Calculations on ZnGaAlSe₄ in I-4, no. 82 with PET-OMat-S+D3(BJ) (machine-learned potential) yield a Hill shear modulus of 27.32 GPa, a VRH Young's modulus of 67.72 GPa, a single-crystal elastic constant C11 of 63.22 GPa, a single-crystal elastic constant C12 of 30.45 GPa, a single-crystal elastic constant C13 of 33.53 GPa and a single-crystal elastic constant C33 of 69.34 GPa. Calculations on ordered MoS₀.₅Te₁.₅ in P3m1, no. 156 with DFT-HSE06 yield a theoretical direct gap E_g,dir of 0.961 eV. With DFT-PBE, we obtain for In₂NAs in R3m, no. 160 ((11-20) in-plane biaxial strain of +1%, no out-of-plane cell relaxation) a nearest-neighbor distance averaged over all atoms of 2.334 angstrom, a distance from indium to the closest atom in its first coordination shell of 2.196 angstrom and a longest In bond length in the first coordination shell of 2.365 angstrom. Calculations on YGaO3 in R32 with DFT-PBE (remark: doubtful) yield a hole eff. mass (directional harmonic avg.) of 2.018 m_e. Calculations on SnZnO₂ in P4mm, no. 99 with PBE+D3(BJ) yield a theoretical E_gap of 1.46 eV. With PET-OMAD-S (machine-learned potential), we obtain for Li₂ScTaTe₄ in P2/m, no. 10 a Hill shear modulus of 27.63 GPa and a VRH Young's modulus of 68.54 GPa. Calculations on WRu₃O₈ in R-3, no. 148 with MACE-MPA-0 (machine-learned potential) (remark: without LO-TO splitting) yield a highest phonon wavenumber at q = 0 (without LO–TO splitting) of 600 cm-1. With PET-OMAD-S (machine-learned potential), we obtain for PdAuCu₂Sn₂ in Cmcm, no. 63 a bulk modulus K of 114 GPa. Calculations on mercury(II) selenide (HgSe) in P3₂21, no. 154 with DFT (LDA) (remark: doubtful: it relaxed to a cell whose proportions differ from the given one's by over 8%; without LO-TO splitting) yield a highest phonon wavenumber at q = 0 (without LO–TO splitting) of 211 cm-1. Experimentally, HgSe (F-43m) has a highest zone-centre phonon of 133 cm⁻¹ (90 K, Raman scattering). Calculations on RuCo₃Si₈ in R-3m, no. 166 (+2.4% uniaxial deformation along [1-100]) with DFT-PBE yield an atomic volume of 13.5 A^3/atom. With DFT-PBEsol, we obtain for niobium monoarsenide (NbAs) in I4₁md, no. 109 (in the NbP lattice) a single-crystal elastic constant C44 of 100.5 GPa, a ν_H of 0.316, a longitudinal acoustic velocity (polycrystalline average) of 6.828 km s⁻¹, an isotropic aggregate V_S of 3.544 km s⁻¹ and a Debye temperature derived from elastic moduli of 473.2 K. Experimentally, unstrained NbAs (Weyl semimetal phase, I41md) has a Debye temperature of 450 K (single crystal, calorimetric, thermal relaxation calorimetry). With DFT-PBEsol, we obtain for Zn₄GeSiO₈ in I-4, no. 82 a Hill shear modulus of 40.98 GPa, a VRH Young's modulus of 111.3 GPa, a single-crystal elastic constant C11 of 160.8 GPa, a single-crystal elastic constant C12 of 115.6 GPa and a single-crystal elastic constant C13 of 113.3 GPa. Calculations on W₄CoCu in R-3m, no. 166 with DFT-PBEsol yield an atomic volume of 15.7 A^3/atom. With DFT-PBEsol, we obtain for NbZrP in Pnma, no. 62 (remark: doubtful: it includes the strain energy of another functional's geometry) a formation energy from the elements of -0.91 eV atom⁻¹. With rigid-ion Morse (force field), we obtain for Ba₃Ti₂O₇ in Fmm2, no. 42 (biaxial ε_∥ = +1%, (001) plane) (remark: doubtful) a ΔE vs. the undeformed cell of 2.395 meV per atom and a mean in-plane stress (negative in compression) of 2.657 GPa. Calculations on a sheet of BiSbSe3 with DFT-PBE yield a theoretical E_gap of 0.65 eV. With HSE06@PBE, we obtain for Mg₂CdSnO₄ in Pm, no. 6 (pressure: 4 GPa) (remark: doubtful: the cells may differ in a second way, such as a distortion that only some of them made, so their differences needn't come from the stated change) a theoretical E_gap of 1.65 eV. Calculations on BaSrHf₂O₆ in P4/mmm, no. 123 with PW91 yield a theoretical E_gap of 3.63 eV. With DFT-PBE, we obtain for WMoO6 in Pmma (Pmma order with 33% unlike pairs) (remark: doubtful) an average DOS within approximately ±0.4 eV of the Fermi level of 0.046 states/eV per atom. Calculations on Sr₂NiF₆ in Cmce, no. 64 with PBE+U yield a formation energy from the elements of -3.55 eV atom⁻¹. Calculations on CaPbSe₂ in R-3m, no. 166 with DFT (LDA) yield a hole eff. mass (directional harmonic avg.) of 0.241 m_e, a Hill shear modulus of 32.98 GPa, a VRH Young's modulus of 83.22 GPa, a single-crystal elastic constant C11 of 97.44 GPa and a single-crystal elastic constant C12 of 29.90 GPa. Calculations on a two-dimensional crystal of germanium(II) selenide (GeSe) with DFT-PBE yield an E_vac − E_VBM of 4.53 eV. With AM05, we obtain for Rb₂MnSe₂ in Ibam, no. 72 a net magnetization of 1.00 μ_B/atom. Calculations on trigonal elemental selenium in P3₁21, no. 152 (-1% uniaxial deformation along [11-20]) with HSE06@PBE yield a theoretical E_gap of 1.49 eV. Experiment gives unstrained Se (grey (trigonal), P3121) a band gap of 1.8 eV.